Calculated properties

Formula, Symmetry, Method, Remark, Result, experiment
"lanthanum oxychloride (001) deposited on Ba2BiSbO6(11-20), fit 3", -, r²SCAN+rVV10, -, interface separation energy 0.545 J m-2; smallest cross-interface atomic separation 2.65 angstrom; interface dipole (ID) 0.973 eV, -
"bismuth telluride (0001) deposited on silicon(100), fit 4", -, r²SCAN+rVV10, -, interface separation energy 0.611 J m-2; smallest cross-interface atomic separation 2.64 angstrom; interface dipole (ID) -0.220 eV, -
film of VRh3(110) on copper aluminum disulfide (110), -, r²SCAN+rVV10 with HSE06 band edges, this method failed a lab check: a barrier's change between two metals on one substrate, φBn 1.71 eV; φBp 1.42 eV, -
barium bismuthate (10-1)/indium arsenide (110) interface, -, r²SCAN+rVV10 with HSE06 band edges, -, ΔEv (BaBiO3 relative to InAs) -0.471 eV; ΔEc (BaBiO3 relative to InAs) -0.173 eV, -
SnCu3, Cmcm, r2SCAN, -, B0 125 GPa, bulk modulus 113.8 GPa (by the pulse-echo method)
Pm-3m Ca3SnO(100) on Cmcm CaSO4(010), -, r²SCAN+rVV10 with HSE06 band edges, -, ΔEv (Ca3SnO relative to CaSO4) 6.86 eV; ΔEc (Ca3SnO relative to CaSO4) -1.12 eV, -
InGaP2(100) [zincblende (110)]/calcium selenide (100) interface, -, r²SCAN+rVV10 with HSE06 band edges, -, ΔEv (InGaP2 relative to CaSe) 0.415 eV; ΔEc (InGaP2 relative to CaSe) -0.651 eV, -
interface between IrMo and a-ZrO2, -, r²SCAN with HSE06 band edges, a learned potential made the glass; doubtful, φBp 3.56 eV, -
antimony deposited on indium arsenide (110), -, r²SCAN with HSE06 band edges, this method failed a lab check: a barrier's change between two contacts on one III–V crystal; this method failed a lab check: a barrier's change between two nitrides or other such compounds on Si or Ge, φBn -0.538 eV; φBp 0.787 eV, -
lanthanum oxybromide/BiBrTe heterobilayer, -, r²SCAN+rVV10 with HSE06 band edges, this method failed a lab check: barrier for holes, ΔEv (BiBrTe relative to LaOBr) 2.02 eV, -
Immm V3B4(110) on P42/mnm MgTa2O6(100), -, r²SCAN+rVV10, this method failed a lab check: work of separation, interface separation energy 1.55 J m-2, -
HfSeS/Mo0.75W0.25Te2 heterobilayer, -, r²SCAN+rVV10 with HSE06 band edges, -, ΔEc (HfSeS relative to Mo0.75W0.25Te2) -0.980 eV, -